RhSbO4 (Pnc2) was studied in the RPA on formation and cohesion (on PBEsol's orbitals), where its formation energy by the RPA equals -1.19 eV per atom and its cohesive energy by the RPA equals 4.15 eV per atom.
Within the RPA on formation and cohesion (on PBEsol's orbitals), Pd2CuSn (Pmmn) (remark: from white Sn) is found to have a formation energy by the RPA of -0.48 eV per atom.
MoB3 (R-3m) was studied in the RPA on formation and cohesion (on PBEsol's orbitals), where its formation energy by the RPA equals -0.31 eV per atom and its cohesive energy by the RPA equals 6.03 eV per atom.
Cu2SeS3 (R-3) was studied in the RPA on formation and cohesion (on PBEsol's orbitals), where its formation energy by the RPA equals -0.14 eV per atom and its cohesive energy by the RPA equals 2.94 eV per atom.
Cu₃AlS₄ (I4̄2m) was studied in the RPA on formation and cohesion (on PBEsol's orbitals), where its formation energy by the RPA equals -0.58 eV per atom and its cohesive energy by the RPA equals 3.53 eV per atom.
Within the RPA on formation and cohesion (on PBEsol's orbitals), zinc blende boron nitride is found to have a formation energy by the RPA of -1.28 eV per atom and a cohesive energy by the RPA of 6.43 eV per atom. In the lab, it shows a formation enthalpy of -266.1 kJ/mol (cubic (c-BN), 298 K) and a cohesive energy of 6.7 eV per atom (zincblende).
NaLi2As (Fm-3m) was studied in the RPA on formation and cohesion (on PBEsol's orbitals), where its formation energy by the RPA equals -0.70 eV per atom and its cohesive energy by the RPA equals 2.39 eV per atom.
Within the RPA on formation and cohesion (on PBEsol's orbitals), half-Heusler yttrium palladium bismuthide is found to have a formation energy by the RPA of -1.09 eV per atom and a cohesive energy by the RPA of 4.44 eV per atom.
MgS₂ (Pa3̄) was studied in the RPA on formation and cohesion (on PBEsol's orbitals), where its formation energy by the RPA equals -1.17 eV per atom and its cohesive energy by the RPA equals 3.42 eV per atom.
Within the RPA on formation and cohesion (on r2SCAN's orbitals), cubic BaF2 (Fm-3m) is found to have a formation energy by the RPA of -4.13 eV per atom and a cohesive energy by the RPA of 5.21 eV per atom. When BaF2 (Fm-3m) is measured, the formation enthalpy is -1208 kJ/mol (298 K) and the cohesive energy is 367.4 kcal/mol.
Within the RPA on formation and cohesion (on PBEsol's orbitals), α-LiAlO2 (R-3m) is found to have a formation energy by the RPA of -2.99 eV per atom and a cohesive energy by the RPA of 5.36 eV per atom. In the lab, LiAlO2 (P41212) shows a formation enthalpy of -1190 kJ/mol (298 K, Kubaschewski's thermochemical tables).
LiGaGe (P6₃mc) was studied in the RPA on formation and cohesion (on PBEsol's orbitals), where its formation energy by the RPA equals -0.30 eV per atom and its cohesive energy by the RPA equals 2.90 eV per atom.
Within the RPA on formation and cohesion (on PBEsol's orbitals), FeB-type YNi is found to have a formation energy by the RPA of -0.37 eV per atom.
Within the RPA on formation and cohesion (on PBEsol's orbitals), YPt₄Cd (F4̄3m) is found to have a formation energy by the RPA of -0.83 eV per atom.
ScHTe (P-6m2) was studied in the RPA on formation and cohesion (on PBE's orbitals), where its formation energy by the RPA equals -1.03 eV per atom and its cohesive energy by the RPA equals 3.75 eV per atom.
La2CeO5 (C2/c) was studied in the RPA on formation and cohesion (on PBEsol's orbitals), where its formation energy by the RPA equals -3.54 eV per atom.
YNiB₄ (I4/mmm) was studied in the RPA on formation and cohesion (on PBEsol's orbitals), where its formation energy by the RPA equals -0.59 eV per atom.
Within the RPA on formation and cohesion (on PBEsol's orbitals), NbIr (P4/mmm) is found to have a formation energy by the RPA of -0.58 eV per atom.
Ba₃Al₂Sn₂ (Immm) was studied in the RPA on formation and cohesion (on PBEsol's orbitals) (remark: from white Sn), where its formation energy by the RPA equals -0.63 eV per atom.
cubic Laves phase lanthanum dialuminide was studied in the RPA on formation and cohesion (on PBEsol's orbitals), where its formation energy by the RPA equals -0.54 eV per atom. Measurements on LaAl2 (Fd-3m) find a formation enthalpy of -36.1 kcal/mol (298 K).
Within the RPA on formation and cohesion (on PBEsol's orbitals), Ti₂Ag (I4/mmm) (remark: from hcp Ti) is found to have a formation energy by the RPA of -0.08 eV per atom. In the lab, it shows a formation enthalpy of -6.901 kJ/mol (powder, direct synthesis calorimetry).
Within the RPA on formation and cohesion (on PBEsol's orbitals), YCu₄Hg (F4̄3m) is found to have a formation energy by the RPA of -0.31 eV per atom and a cohesive energy by the RPA of 3.18 eV per atom.
Within the RPA on formation and cohesion (on PBEsol's orbitals), CdI2-type palladium ditelluride is found to have a formation energy by the RPA of -0.35 eV per atom and a cohesive energy by the RPA of 2.96 eV per atom. Experimentally, it has a formation enthalpy of -75.75 kJ/mol (298.15 K, solution calorimetry).
Within the RPA on formation and cohesion (on PBEsol's orbitals), Ni₂B (dinickel boride) (I4/mcm) is found to have a formation energy by the RPA of -0.23 eV per atom. In experiments on Ni2B (I4/mcm), the formation enthalpy is -63.8 kJ/mol (tetragonal, 298 K).
Within the RPA on formation and cohesion (on PBEsol's orbitals), LaCu2Ga2 (I4/mmm) is found to have a formation energy by the RPA of -0.47 eV per atom.
La₂Pt₂Sn (P4/mbm) was studied in the RPA on formation and cohesion (on PBEsol's orbitals) (remark: from white Sn), where its formation energy by the RPA equals -1.07 eV per atom.
NP-LaPtSn was studied in the RPA on formation and cohesion (on PBEsol's orbitals) (remark: from white Sn), where its formation energy by the RPA equals -1.10 eV per atom.
KSn₂Br₅ (I4/mcm) was studied in the RPA on formation and cohesion (on PBEsol's orbitals) (remark: from white Sn), where its formation energy by the RPA equals -1.17 eV per atom.
Heusler ScNi₂Al was studied in the RPA on formation and cohesion (on PBEsol's orbitals), where its formation energy by the RPA equals -0.61 eV per atom.
Li₅Ge (P3̄m1) was studied in the RPA on formation and cohesion (on PBEsol's orbitals), where its formation energy by the RPA equals -0.25 eV per atom and its cohesive energy by the RPA equals 2.08 eV per atom.
Within the RPA on formation and cohesion (on PBEsol's orbitals), CuPN₂ (I4̄2d) is found to have a formation energy by the RPA of -0.16 eV per atom and a cohesive energy by the RPA of 4.22 eV per atom.
Within the RPA on formation and cohesion (on PBEsol's orbitals), Ni2TiSn (Fm-3m) (remark: from hcp Ti and white Sn) is found to have a formation energy by the RPA of -0.48 eV per atom. Measurements on it find a formation enthalpy of -187 kJ/mol (298 K, direct reaction calorimetry).